First-principles data

| crystal | space group | case | method | remark | result | measured |
|---|---|---|---|---|---|---|
| moncheite (platinum ditelluride) | - | +2% uniaxial strain along [0001] | rev-vdW-DF2 | - | electronic DOS in a window of about ±0.2 eV centered on the Fermi energy 0.437 states/eV per atom; Fermi velocity averaged over the Fermi surface 5.508 10⁵ m/s; E_strained − E_unstrained 1.156 meV atom⁻¹; uniaxial normal stress (compression negative) 0.708 GPa | - |
| zinc-blende ZnTe | - | - | SCAN | - | cell volume per atom 28 Å³ per atom | volume 28.22 Å³/atom (diffraction) |
| Cu2NiSn | Fm-3m | - | r2SCAN | - | calculated energy band gap 0.0 eV | - |
| rhombohedral ordered AlP0.5As0.5 | R3m | +2% biaxial strain in the (0001) plane | PBE | - | E_strained − E_unstrained 8.882 meV atom⁻¹; average in-plane normal stress (+ tensile, − compressive) 3.127 GPa | - |
| hexagonal lithium iron dioxide (LiFeO2) | P63mc | - | PBE | not the ground state | cell volume per atom 9 Å³ per atom | - |
| orthorhombic BiSbSe4 | Cmmm | - | PW91 | - | electronic DOS in a window of about ±0.2 eV centered on the Fermi energy 0.734 states/eV per atom | - |
| trigonal ordered Ge0.5Si0.5O2 | P321 | +2% uniaxial strain along [0001] | rigid-ion Morse (force field) | - | cell volume per atom 18 Å³ per atom | - |
| rhombohedral In3B2As5 | R3m | - | PBEsol | - | D_calc 5.573 g cm⁻³; mean nearest-neighbour distance 2.328 angstrom; lattice parameter a 3.925 angstrom; lattice constant c 49.63 angstrom; mean In-site bond distance (CN = 4) 2.554 angstrom | - |
| hexagonal Ga2CO | P-6m2 | - | PBEsol | - | cell volume per atom 12 Å³ per atom | - |
| tetragonal Fe3Pt2Co3 | P-4m2 | +1% biaxial strain in the (001) plane, other dimensions held | PBEsol | - | net magnetic moment μ 1.8 μ_B/atom | - |
| trigonal CdSn2SSe2 | P3m1 | on the lattice of PbSn2SSe2 | PBEsol | doubtful: the gap is so narrow that the bands may be inverted | electron effective mass 0.24 m_e | - |
| zinc-blende aluminum monophosphide | F-43m | - | r2SCAN | without LO-TO splitting | highest-frequency Γ mode without LO–TO splitting 440 cm-1 | zone-centre TO phonon 54.5 meV (zincblende) |